Calculated properties

Task: estimate the r2SCAN result for Cd2InAs (space group P63/mmc, hexagonal) (at p = 2 GPa).
Answer: calculated bandgap 0.00 eV

Q: What does SevenNet-0 (machine-learned potential) give for MgSiO3 (space group Imm2)?
A: The lowest zone-centre optic mode frequency (negative when imaginary) is 169.1 1/cm.

Task: estimate the BLYP result for RhCu5Al2 (space group R-3m, rhombohedral).
Answer: heat of formation -0.22 eV atom⁻¹

Task: estimate the PET-OMAD-S (machine-learned potential) result for Y3CuAg2Mg3 (space group Amm2).
Answer: bulk modulus 54 GPa

Task: estimate the PET-MAD-S 1.6 (machine-learned potential) result for Na2SrSiS4 (space group I-42m).
Answer: mean atomic volume 23.4 Å^3/atom

Task: estimate the PBE result for ordered Si0.5Ge0.5O2 (space group P21212, orthorhombic).
Answer: theoretical density 5.247 g/cm³, avg. NN distance r_NN 1.822 angstrom, cell length a 4.236 angstrom, unit-cell parameter b 4.682 angstrom, c lattice constant 5.256 angstrom and average distance from the Si site to its 6 nearest neighbors 1.821 angstrom

Task: estimate the PBE result for Sr2SnZrO6 (space group Fm-3m, cubic).
Answer: hole effective mass (harmonic mean over directions) 1.238 m_0

Q: What does PBE+D3(BJ) give for cadmium(II) chloride (space group P-3m1, trigonal)?
A: The calculated minimum direct band gap is 3.656 eV.
Experiment gives CdCl2 (R-3m) a band gap of 6.4 eV (single crystal, near-normal-incidence reflectance).